First-principles data

RuGe3O8 (Immm), on the lattice of RuIr3O8 by PBEsol → magnetization M 0.2 μB per atom
GaNaTe2 (P-4m2), +1% biaxial strain in the (001) plane by HSE06 → lattice parameter along the a axis 4.332 Å, cell length c 7.403 Å, calculated density 4.160 g/cm^3, average nearest-neighbor distance ⟨dNN⟩ 2.759 Å, shortest Te–neighbor distance in the first coordination shell 2.659 Å, longest Te bond length in the first coordination shell 2.659 Å
Mn2LaSiN (Cmcm), -0.75% uniaxial strain along [100] by r2SCAN → lattice parameter along the a axis 3.844 Å, unit cell dimension b 11.41 Å, cell length c 7.290 Å, calculated density 6.040 g/cm^3, average nearest-neighbor distance ⟨dNN⟩ 2.195 Å, shortest N–neighbor distance in the first coordination shell 1.927 Å
thortveitite-type lutetium pyrosilicate by HSE06 → calculated Eg (direct) 6.493 eV; vs measured: optical gap = 7.15 eV (10 K, exciton peak in synchrotron VUV luminescence excitation)
BeCaPH (P3m1) by HSE06 → heat of formation -0.8 eV atom⁻¹
VBiF6 (R-3) by TASK → magnetization M 0.2 μB per atom
CoSr2H5 (I4mm) by LDA → volume 12 Å^3/atom
Ba2NaO6At (Fm-3m), -3.6% uniaxial strain along [001], other dimensions held by DSH → calculated VBM–CBM gap 4.5 eV